DFT results

## Ti₂Mo₃ [R3̄m]
r2SCAN meta-GGA results
unit-cell edge length a: 4.429 Å
c-axis length: 13.89 Å

## WMoCuAl9 [P312], Ga substituting for Al (site 4 of 4), 1 in 27
r2SCAN meta-GGA results
unit-cell edge length a: 4.864 Å
c-axis length: 8.706 Å
average distance from the dopant site to its 12 nearest neighbors: 2.790 Å
per-atom volume change ΔV/V0: 0.031 %

## CaIn3 [P63/mmc], Sc substituting for Ca, 1 in 6
r2SCAN meta-GGA results
unit-cell edge length a: 6.702 Å
c-axis length: 5.208 Å
average distance from the dopant site to its 12 nearest neighbors: 3.257 Å
per-atom volume change ΔV/V0: -2.293 %

## MgHgS₂ [I4̄2d], As_S, 1/16 substitution
r2SCAN meta-GGA results
unit-cell edge length a: 5.736 Å
c-axis length: 11.88 Å
average distance from the dopant site to its 4 nearest neighbors: 2.581 Å
per-atom volume change ΔV/V0: 0.790 %

## CaPtPdGa₂ [I4̄m2], Ge_Ga, 1/10 substitution
r2SCAN meta-GGA results
unit-cell edge length a: 4.176 Å
c-axis length: 10.65 Å
average distance from the dopant site to its 5 nearest neighbors: 2.512 Å
per-atom volume change ΔV/V0: -0.317 %

## Sc₂SeS [R3m]
r2SCAN meta-GGA results
unit-cell edge length a: 3.685 Å
c-axis length: 19.40 Å
density ρ: 4.388 g/cm³
average nearest-neighbour interatomic distance: 2.609 Å
shortest interatomic distance d_min: 2.541 Å

## NiAs-type BaO [P63/mmc], Ca substituting for Ba, 1 in 18
r2SCAN meta-GGA results
unit-cell edge length a: 3.766 Å
c-axis length: 6.573 Å
average distance from the dopant site to its 6 nearest neighbors: 2.544 Å
per-atom volume change ΔV/V0: -1.760 %

## Mg2LaZn2Sn2, (11-20) film, about 9 Å thick (on the ordered crystal's own axes)
DFT (PBEsol) results
unit-cell edge length a: 8.119 Å
unit cell dimension b: 8.633 Å
average nearest-neighbour interatomic distance: 2.820 Å
height difference Δz between the highest and lowest atoms: 7.595 Å

## Hf₄S₃Se₅ [P3m1], Te_Se (site 4 of 5), 1/20 substitution
r2SCAN+D3(BJ) results
unit-cell edge length a: 3.717 Å
c-axis length: 24.45 Å
average distance from the dopant site to its 3 nearest neighbors: 2.858 Å
per-atom volume change ΔV/V0: 0.945 %

## Ba3SrO4 [Cmmm]
HSE06 hybrid DFT results
unit-cell edge length a: 7.702 Å
unit cell dimension b: 10.88 Å
c-axis length: 3.846 Å
density ρ: 5.807 g/cm³
average nearest-neighbour interatomic distance: 2.693 Å
average distance from Ba to its 6 nearest neighbors: 2.739 Å

## Ni2GeO4 [Fd-3m], Mn substituting for Ge, 1 in 8
r2SCAN meta-GGA results
unit-cell edge length a: 8.223 Å
average distance from the dopant site to its 4 nearest neighbors: 1.861 Å
per-atom volume change ΔV/V0: 0.040 %

## HfVSi2O7 [C2], F substituting for O (site 1 of 4), 1 in 21
r2SCAN meta-GGA results
unit-cell edge length a: 6.303 Å
unit cell dimension b: 8.509 Å
c-axis length: 4.848 Å
average distance from the dopant site to its 2 nearest neighbors: 1.835 Å
per-atom volume change ΔV/V0: -0.161 %

## Cs₂PbZn₂S₄ [C2/m]
r2SCAN meta-GGA results
unit-cell edge length a: 15.96 Å
unit cell dimension b: 4.097 Å
c-axis length: 8.165 Å

## MgAg₂TeSe₄ [Imma], Cu_Mg, 1/4 substitution
r2SCAN meta-GGA results
unit-cell edge length a: 7.909 Å
unit cell dimension b: 7.959 Å
c-axis length: 11.30 Å
average distance from the dopant site to its 6 nearest neighbors: 2.699 Å
per-atom volume change ΔV/V0: -0.824 %

## La₅AgIn₄ [P4/mmm]
r2SCAN meta-GGA results
unit-cell edge length a: 3.772 Å
c-axis length: 21.27 Å
density ρ: 6.925 g/cm³
average nearest-neighbour interatomic distance: 3.393 Å
shortest interatomic distance d_min: 3.319 Å

## CsCl-type RuSi [Pm3̄m], Sb_Si, 1/16 substitution
r2SCAN meta-GGA results
unit-cell edge length a: 2.938 Å
average distance from the dopant site to its 8 nearest neighbors: 2.608 Å
per-atom volume change ΔV/V0: 2.551 %

## Cd₃ZnS₄ [Amm2]
r2SCAN meta-GGA results
unit-cell edge length a: 4.053 Å
unit cell dimension b: 8.148 Å
c-axis length: 11.55 Å

## delafossite CuAlO2 [R-3m], Ni substituting for Al, 1 in 7
r2SCAN meta-GGA results
unit-cell edge length a: 2.864 Å
c-axis length: 16.90 Å
average distance from the dopant site to its 6 nearest neighbors: 2.011 Å
per-atom volume change ΔV/V0: 1.034 %

## NiCu₃ [R3̄m]
r2SCAN meta-GGA results
unit-cell edge length a: 2.504 Å
c-axis length: 49.18 Å

## Cr4Ru, (100) film, about 10 Å thick ({210} on the underlying cubic axes)
DFT (PBEsol) results
unit-cell edge length a: 2.837 Å
unit cell dimension b: 6.409 Å
average nearest-neighbour interatomic distance: 2.370 Å
height difference Δz between the highest and lowest atoms: 8.482 Å

## FeIr3 [Pm-3m], Ga substituting for Fe, 1 in 8
DFT (PBEsol) results
remark: doubtful: the cells may be in different spin or electronic states, so their differences needn't come from the stated change
unit-cell edge length a: 3.774 Å
average distance from the dopant site to its 12 nearest neighbors: 2.705 Å
per-atom volume change ΔV/V0: 2.219 %

## Ba₂CaS₃ [P3̄m1], P_S (next to 3 Ba and 3 Ca), 1/12 substitution
r2SCAN meta-GGA results
unit-cell edge length a: 4.394 Å
c-axis length: 10.70 Å
average distance from the dopant site to its 6 nearest neighbors: 3.108 Å
per-atom volume change ΔV/V0: 0.790 %

## CaIrB [C2/m], Hf substituting for Ca, 1 in 12
r2SCAN meta-GGA results
unit-cell edge length a: 6.754 Å
unit cell dimension b: 8.795 Å
c-axis length: 7.121 Å
average distance from the dopant site to its 17 nearest neighbors: 3.166 Å
per-atom volume change ΔV/V0: -1.794 %

## TaNb₂Mo₅ [I4/mmm]
r2SCAN meta-GGA results
unit-cell edge length a: 4.526 Å
c-axis length: 12.81 Å

## W₃MoN₄ [Pmn2₁]
r2SCAN meta-GGA results
unit-cell edge length a: 5.749 Å
unit cell dimension b: 5.718 Å
c-axis length: 4.945 Å

## B2 PdCu [Pm-3m], Ti substituting for Pd, 1 in 16
r2SCAN meta-GGA results
unit-cell edge length a: 2.980 Å
average distance from the dopant site to its 8 nearest neighbors: 2.597 Å
per-atom volume change ΔV/V0: 0.021 %

## Mg₁₅Co [P6̄m2], Li_Mg (site 5 of 5), 1/45 substitution
r2SCAN meta-GGA results
unit-cell edge length a: 6.274 Å
c-axis length: 10.09 Å
average distance from the dopant site to its 12 nearest neighbors: 3.096 Å

## Sr₂CuInO₃S [P4/nmm]
r2SCAN meta-GGA results
unit-cell edge length a: 4.096 Å
c-axis length: 15.54 Å
expt.: a = 4.092 Å (powder XRD)

## Hf₂PdNiSi₄ [Pm]
r2SCAN meta-GGA results
unit-cell edge length a: 6.024 Å
unit cell dimension b: 3.023 Å
c-axis length: 6.823 Å

## Pb3SnS4 [R-3m]
HSE06 hybrid DFT results
unit-cell edge length a: 4.193 Å
c-axis length: 41.09 Å
density ρ: 6.914 g/cm³
average nearest-neighbour interatomic distance: 2.957 Å
shortest interatomic distance d_min: 2.922 Å

## MgTiZn₆ [P4/mmm]
r2SCAN meta-GGA results
unit-cell edge length a: 3.965 Å
c-axis length: 7.698 Å

## MgAgCl₃ [P3̄1m], Cu_Mg, 1/6 substitution
r2SCAN meta-GGA results
unit-cell edge length a: 6.606 Å
c-axis length: 6.085 Å
average distance from the dopant site to its 6 nearest neighbors: 2.465 Å
per-atom volume change ΔV/V0: -0.642 %